Formula  Symmetry  Case  Theory  Remark  Average volume per atom [Å^3/atom]  experiment
COSSi2  #9  [010] axis strained uniaxially by -1.6%  DFT-PBEsol  -  15.5  -
wurtzite GeSi  -  -  DFT (LDA)  -  20.6  -
AgCs2F6Pd  #225  -  vdW-DF-cx  -  16.9  -
C2SiTi  #156  external pressure of 6 GPa  DFT-PBE  -  11.5  -
Ge3N8Si3  #6  -  PET-MAD-S 1.6 (machine-learned potential)  -  11.3  -
FeO6Sr2Ta  #123  -  SevenNet-l3i5 (machine-learned potential)  -  13.1  FeO6Sr2Ta (P21/c): volume 12.57 Å³/atom (diffraction)
BaHfO6SrTi  #129  biaxially strained by -0.75% in the (001) plane  DFT-PBEsol  -  13.1  -
F5Mn3O  #2  biaxially strained by +3% in the (001) plane  CHGNet 0.3.0 (machine-learned potential)  not the ground state  13.3  -
As2Ge2O2Zn3  #139  -  DFT-r2SCAN  -  15.7  -
CoMnNi  #156  -  MACE-MPA-0 (machine-learned potential)  -  11.4  -
AlGaO6Sc2  #187  biaxially strained by -2% in the (0001) plane  SevenNet-l3i5 (machine-learned potential)  -  10.7  -
Al2N3Sc  #156  biaxially strained by +1% in the (0001) plane  revTPSS  -  12.0  -
Sc2InAlO6  R3  at 6 GPa  AM05  -  10.8  -
CGeSn2  #186  biaxially strained by -1% in the (0001) plane  DFT (LDA)  -  20.5  -
Co3GaS2Sn  #166  -  PET-OMat-S (machine-learned potential)  -  14.9  -
AsIn2Sb  #1  -  DFT-PBEsol  -  31.3  -
HfTi3O8  P2/m  -  GFN1-xTB (tight binding)  -  9.8  -
BaLaSi4  #10  -  PET-OMAD-S (machine-learned potential)  -  22.4  -
YC3O6H3  #160  -  DFT-PBEsol  -  9.3  -
Pb5STe4  #139  biaxially strained by +1.5% in the (001) plane  PET-OMat-S (machine-learned potential)  -  34.7  -
HgNa3  #225  -  DFT (LDA)  -  23.0  -
Ca3WO6  P21/c  +0.8% biaxial strain in the (001) plane  DFT-PBE  -  13.4  unstrained Ca3WO6 (P21/c): volume 12.91 Å³/atom (diffraction)
Cd3S3Se2Zn2  #160  [1-100] axis strained uniaxially by -4.5%  Stillinger-Weber (force field)  -  23.5  -
Fe5CoPtNi  P4/mmm  -1.6% uniaxial strain along [010]  MACE-MPA-0 (machine-learned potential)  -  12.3  -